K4HgP2 (R-3m): theory against experiment

Highest zone-center phonon (calculated without LO-TO splitting)
- experiment: 341 cm⁻¹ (powder, far-infrared absorption)
- calculated, PBE: 311.7 cm⁻¹
- calculated, SevenNet-l3i5 (machine-learned potential): 322.4 cm⁻¹
- calculated, LDA: 341.6 cm⁻¹
- calculated, r2SCAN+rVV10: 335 cm⁻¹
- calculated, PBEsol: 328.4 cm⁻¹
- calculated, PET-OMAD-S (machine-learned potential): 327.2 cm⁻¹

Lattice constant c
- experiment: 26.977 Å (diffraction)
- calculated, PBEsol: 26.9 Å
- calculated, PBE: 27.29 Å
- calculated, r²SCAN: 27.13 Å

Volume
- experiment: 35.78 Å³/atom (diffraction)
- calculated, PET-OMat-S (machine-learned potential): 36.57 Å³/atom
- calculated, r²SCAN: 35.77 Å³/atom
- calculated, HSE06+D3: 33.48 Å³/atom
- calculated, LDA: 33.03 Å³/atom
- calculated, vdW-DF-cx: 34.1 Å³/atom
- calculated, CHGNet 0.3.0 (machine-learned potential): 35.82 Å³/atom
- calculated, AM05: 35.44 Å³/atom
- calculated, PBE: 36.61 Å³/atom
- calculated, PET-OMAD-S (machine-learned potential): 34.73 Å³/atom
- calculated, HSE06: 36.16 Å³/atom
- calculated, rev-vdW-DF2: 35.39 Å³/atom
- calculated, PBEsol: 34.9 Å³/atom
- calculated, r2SCAN+rVV10: 34.96 Å³/atom
- calculated, r2SCAN+D3: 34.77 Å³/atom

Lattice constant a
- experiment: 5.671 Å (diffraction)
- calculated, PBE: 5.7 Å
- calculated, r²SCAN: 5.654 Å
- calculated, PBEsol: 5.609 Å